DFT results

SrCaO2 (R-3m) by HSE => calculated energy band gap 4.94 eV
TiSn3S4Se4 (P3m1) by HSE06+D3(BJ) => calculated energy band gap 0.94 eV
Cs2LaBiSe4 (P2/m) by PBEsol+D3(BJ) => calculated energy band gap 1.70 eV
Ba3PbTa2O9 (P-3m1) by r²SCAN => calculated energy band gap 3.00 eV
BeCdSSe (Pmm2) by TASK => calculated energy band gap 2.97 eV
Ba2GaO3Br (P4/nmm), on the lattice of Ba2InO3Br by GW (G₀W₀@PBE) => calculated energy band gap 2.58 eV
YFI2 (P6_3/mmc), (11-20) in-plane biaxial strain of -1.5% by rVV10 => calculated energy band gap 2.44 eV
B5NAs4 (Imm2) by DFT-LDA => calculated energy band gap 0.45 eV
SnSi5N8 (Pm) by GGA-PBEsol => calculated energy band gap 2.94 eV
shandite-type Ni3In2Se2, (11-20)-plane biaxial strain: -2.25%, cell clamped out of plane by HSE => calculated energy band gap 0.00 eV
Cu4Ge2SeSTe4 (Cm) by HSE => calculated energy band gap 0.00 eV
YScIn6 (P4/mmm) by revTPSS => calculated energy band gap 0.00 eV
L12 NbAl3 by HSE => calculated energy band gap 0.00 eV [observed: NbAl3 (tI8 (Al3Ti type), I4/mmm): band gap 0 eV (a metal, no gap)]
NbPt (P4/nmm) by HSEsol => calculated energy band gap 0.00 eV [observed: NbPt (phase not stated): band gap 0 eV (a metal, no gap)]
MgZn2O3 (P3m1) by BEEF-vdW => calculated energy band gap 1.39 eV [observed: MgZn2O3 (alloy, P63mc): band gap 3.99 eV (film, optical transmission)]
AgCdSeF (P4/nmm), lattice parameters set to AgPbSeF values by HSE => calculated energy band gap 0.00 eV